DFT results

| Compound | Space group | System | Theory | Result | experiment |
|---|---|---|---|---|---|
| willemite-II Si3N4 | I-43d | oxygen incorporated on the nitrogen sublattice (O_N), O doping level: 6.25% | DFT-r2SCAN | lattice constant a 6.459 Å; mean distance from the doped site to its 3 nearest neighbours 1.817 Å; change in volume per atom 0.789 % | - |
| ordered PbSe0.125Te0.875 | C2/m | antimony incorporated on the lead sublattice (Sb_Pb) (site 2 of 4), Sb doping level: 6.25% | DFT-PBE | lattice constant a 29.87 Å; lattice constant b 4.593 Å; lattice constant c 8.055 Å; mean distance from the doped site to its 6 nearest neighbours 3.151 Å; change in volume per atom -0.590 % | - |
| marcasite-type RuSb2 | - | - | DFT-PBE | lattice constant a 6.024 Å; lattice constant b 6.748 Å; lattice constant c 3.226 Å | a = 5.951, b = 6.674, c = 3.179 Å (X-ray diffraction, on the paper's own axes) |
| ordered GeS0.5Se1.5 | P3m1 | - | PBE+D3(BJ) | lattice constant a 3.549 Å; lattice constant c 11.85 Å | - |
| BaPtP | P213 | - | DFT (LDA) | lattice constant a 6.453 Å | a = 6.533 Å (SrSi2-type derivative) |
| beta-InSe | - | - | PBE+D3(BJ) | lattice constant a 4.039 Å; lattice constant c 16.73 Å; density 5.447 g/cm³; mean distance to the nearest neighbour 2.663 Å; mean spacing of the layers 8.364 Å | a = 4, c = 16.62 Å (powder, X-ray diffraction), density 5.55 g/cm³ (hexagonal) |
| SnGe2SiO8 | C2 | Sb substituting for Ge, 1 in 4 | DFT-PBEsol | lattice constant a 6.885 Å; lattice constant b 7.109 Å; lattice constant c 7.802 Å; mean distance from the doped site to its 4 nearest neighbours 1.986 Å; change in volume per atom 4.148 % | - |
| beta-HfNCl | - | oxygen incorporated on the nitrogen sublattice (O_N), +1.6% biaxial strain in the (0001) plane (indexed on the ordered cell), 1 in 8 | PBE+D3(BJ) | lattice constant a 3.631 Å; lattice constant c 27.28 Å; mean distance from the doped site to its 4 nearest neighbours 2.178 Å; change in volume per atom -0.214 % | - |
| Li5TiP3 (lithium titanium phosphide) | P-1 | - | DFT-PBE | lattice constant a 5.874 Å; lattice constant b 7.156 Å; lattice constant c 8.228 Å | - |
| GaS (gallium sulfide) | - | freestanding sheet | DFT-PBEsol | lattice constant a 3.584 Å; height between the outermost atoms 4.654 Å | - |
| ordered Mg0.25Cd0.75S | Amm2 | - | DFT-PBE | lattice constant a 4.157 Å; lattice constant b 8.305 Å; lattice constant c 11.73 Å | - |
| GaAlO3 (gallium aluminum oxide) | Cm | - | DFT-PBEsol | lattice constant a 12.07 Å; lattice constant b 2.981 Å; lattice constant c 5.720 Å; density 4.811 g/cm³; mean distance to the nearest neighbour 1.826 Å; β of the conventional cell 103.8 ° | - |